hexagonal SrTiGa<sub>4</sub> intermetallic [P6/mmm] was studied in DFT (PBEsol) (remark: doubtful), where its DOS near E<sub>F</sub> (about ±0.2 eV) equals 0.671 states/eV per atom. Within HSE06@PBE, trigonal B<sub>2</sub>AsSb [P3m1] (-1.6% biaxial strain in the (0001) plane) is found to have a calculated minimum vertical band gap of 2.038 eV. orthorhombic Cd<sub>3</sub>SeTe<sub>2</sub> [Imm2] was studied in DFT (LDA), where its elastic Debye temperature θ<sub>D</sub> equals 172.4 K. Within hybrid DFT (HSE06), rhombohedral Cr<sub>2</sub>Te<sub>3</sub> (dichromium tritelluride) [R-3] (+1.2% uniaxial strain along [0001]) is found to have a total magnetic moment per atom of 0.02 Bohr magnetons per atom. Measurements on unstrained Cr2Te3 (P-31c) find a net moment of 0.8 μB/atom (from magnetisation measurements). orthorhombic Mg<sub>2</sub>Cd<sub>4</sub>ZnHgTe<sub>8</sub> [Imm2] (+2% biaxial strain in the (001) plane) was studied in DFT (PBE), where its a-axis lattice constant equals 9.434 angstrom, its lattice parameter b equals 9.440 angstrom, its c-axis length equals 12.73 angstrom, its mass density equals 5.229 g/cc, its mean NN distance equals 2.806 angstrom and its shortest Te nearest-neighbour distance equals 2.732 angstrom. monoclinic Ga<sub>8</sub>As<sub>5</sub>Sb<sub>3</sub> [Cm] was studied in DFT (PBE), where its V/N equals 26.1 Å3/atom. Within revTPSS, cubic Sr<sub>3</sub>AsSb [Pm-3m] is found to have a calculated minimum vertical band gap of 0.330 eV. Within DFT (r2SCAN), orthorhombic Pb<sub>2</sub>ZrSnO<sub>6</sub> (lead zirconium tin oxide) [Amm2] is found to have a maximum first-shell O–neighbour separation r<sub>max</sub> of 2.173 angstrom. Within RPBE, trigonal In<sub>4</sub>GaAlN<sub>6</sub> (indium gallium aluminum nitride) [P3m1] (remark: doubtful: it includes the strain energy of another functional's geometry) is found to have a formation energy per atom of -0.17 eV/atom. trigonal GaAlN<sub>2</sub> (gallium aluminum nitride) [P3m1] (-2.4% biaxial strain in the (0001) plane) was studied in DFT (PBE), where its V/N equals 10.8 Å3/atom. monoclinic YInAlN<sub>3</sub> (yttrium indium aluminum nitride) [P2<sub>1</sub>] was studied in DFT (PBE), where its V/N equals 14.6 Å3/atom. hexagonal SiP<sub>2</sub>O<sub>7</sub> (silicon diphosphate) [P6<sub>3</sub>/m] was studied in HSE06@PBE, where its calculated bandgap equals 8.13 eV. cubic Fe<sub>3</sub>NiN (iron nickel nitride) [Pm-3m] (at 1.5 GPa) was studied in SCAN, where its electronic density of states at the Fermi level N(E<sub>F</sub>) equals 0.692 states/eV per atom, its spin polarisation in the vicinity of the Fermi level equals -71.86 % and its largest on-site spin moment equals 2.653 Bohr magnetons. rock-salt NaBr [Fm-3m] (-3.6% biaxial strain in the (001) plane, other dimensions held) was studied in HSE06@PBE, where its calculated bandgap equals 5.55 eV. As measured, unstrained NaBr (Fm-3m) has a band gap of 7.1 eV. Within PET-OMat-S (machine-learned potential), hexagonal MoSiC<sub>2</sub> [P6<sub>3</sub>mc] is found to have a bulk elastic modulus of 199 GPa. alpha-Sn [Fd-3m] was studied in PET-OMat-S (machine-learned potential), where its V/N equals 36.8 Å3/atom. When it is measured, the volume is 34.19 Å³/atom (diffraction). hexagonal manganese monoarsenide was studied in PET-OMat-S (machine-learned potential), where its formation energy per atom equals -0.25 eV/atom. Experiment gives it a formation enthalpy of -13.7 kcal/mol, or -0.297 eV/atom (298 K). Within DFT (PBEsol), paraelectric lithium metaniobate is found to have a V/N of 10.7 Å3/atom. As measured, LiNbO3 (R-3c) has a volume of 10.29 Å³/atom (diffraction). Within revPBE+D3(BJ), rhombohedral As<sub>2</sub>STe<sub>2</sub> [R3m] is found to have a lowest optical phonon frequency at Γ (imaginary shown as negative) of 16.21 cm⁻¹. Within PBE0@PBE, orthorhombic ZrHf<sub>3</sub>O<sub>8</sub> (zirconium hafnium oxide) [Cmmm] (+3.6% shear strain between [001] and [100]) is found to have a calculated bandgap of 6.37 eV. Within rigid-ion Morse (force field), orthorhombic Ba<sub>2</sub>SrTi<sub>3</sub>O<sub>9</sub> (barium strontium titanium oxide) [Cmmm] is found to have a bulk elastic modulus of 164 GPa. Within r2SCAN+D3(BJ), 1T-titanium(IV) selenide [P-3m1] (remark: without LO-TO splitting) is found to have a maximum zone-center phonon frequency (no LO-TO splitting) of 308 cm⁻¹. orthorhombic platinum monosilicide [Pnma] (+3% biaxial strain in the (001) plane) was studied in DFT (r2SCAN), where its calculated bandgap equals 0.00 eV. In experiments on unstrained PtSi (B31, Pnma), the band gap is 0 eV (a metal, no gap). tetragonal Li<sub>2</sub>VTe<sub>2</sub> (lithium vanadium telluride) [P-4m2] was studied in PET-OMat-S (machine-learned potential) (remark: without LO-TO splitting), where its maximum zone-center phonon frequency (no LO-TO splitting) equals 327 cm⁻¹. tetragonal Zr<sub>2</sub>SnTiO<sub>8</sub> (zirconium tin titanium oxide) [I-42m] was studied in r2SCAN+rVV10, where its calculated minimum vertical band gap equals 2.686 eV. D023 hafnium trialuminide (+2.25% biaxial strain in the (100) plane) was studied in DFT (r2SCAN) (remark: doubtful), where its strain energy E<sub>s</sub> equals 12.53 meV/atom. orthorhombic TiTa<sub>2</sub>NbC<sub>4</sub> (titanium tantalum niobium carbide) [Cmmm] (+1.6% biaxial strain in the (001) plane, other dimensions held) was studied in DFT (PBE), where its calculated bandgap equals 0.00 eV. Within PET-OMat-S (machine-learned potential), trigonal SbAlNAs [P3m1] is found to have a lowest optical phonon frequency at Γ (imaginary shown as negative) of 79.55 cm⁻¹. Within DFT (PBEsol), MoTi2TaCN3 [P3m1] (lattice parameters set to TaMoW2CN3 values) is found to have an electronic density of states at the Fermi level N(E<sub>F</sub>) of 0.605 states/eV per atom, a spin polarisation in the vicinity of the Fermi level of 5.71 % and a largest on-site spin moment of 0.345 Bohr magnetons. Within rVV10, trigonal ScGe<sub>2</sub>GaTe<sub>5</sub> [P3m1] (+2% biaxial strain in the (0001) plane, other dimensions held) is found to have a mean NN distance of 2.895 angstrom, a shortest Sc nearest-neighbour distance of 2.941 angstrom and a maximum first-shell Sc–neighbour separation r<sub>max</sub> of 3.006 angstrom. Within Stillinger-Weber (force field), Hg2Cd2SeSTe2 [Pmm2] (+1% biaxial strain in the (001) plane) is found to have a strain energy E<sub>s</sub> of 1.138 meV/atom and an average in-plane stress (tensile positive) of 0.609 GPa. Within hybrid DFT (HSE06), tetragonal Ba<sub>2</sub>SrHf<sub>3</sub>O<sub>9</sub> (barium strontium hafnium oxide) [P4/mmm] is found to have a calculated minimum vertical band gap of 5.407 eV.